When NaHSe [P4/nmm] is calculated with optB88-vdW, the V/N is 22 Å3/atom.
We ran PBEsol on SnGe₆Se₃S₂Te₂ [Imm2, #44] and found that its V/N is 23 Å3/atom.
We ran PBEsol on Mn₂Ni₄SiGe [P4/mmm, #123] (remark: doubtful) and found that its cell length a is 3.756 Å and its c-axis length is 6.434 Å.
When Al₂TaC₂ [C2/m, #12] (C2/m order) is calculated with SCAN (remark: doubtful: it includes the strain energy of another functional's geometry), the energy relative to the C2/c ordering is 3.884 meV/atom.
We ran HSE06 on Y5CoHg4 [P4/mmm] and found that its computed energy gap is 0.0 eV.
When Mn₃Pt [Pm-3m, #221] (spins up-up-down) is calculated with r²SCAN, the electronic DOS in a window of about ±0.2 eV centered on the Fermi energy is 0.614 states/eV per atom, the Fermi-surface average of vF is 3.651 10⁵ m/s, the spin polarisation of the electronic states near the Fermi level is -44.79 % and the maximum spin magnetic moment on a single atom is 4.035 μB. Experimentally, Mn3Pt (Pm-3m) has an ordered moment of 3 μB (for Mn, give or take 0.3, at 77 K, by neutron diffraction, on a powder).
We ran HSE06 on K2Pb2AsP [R3m] and found that its V/N is 33 Å3/atom.
When Sc3HfN4 [Cmmm] (-1% uniaxial strain along [001]) is calculated with HSE06, the computed energy gap is 0.0 eV.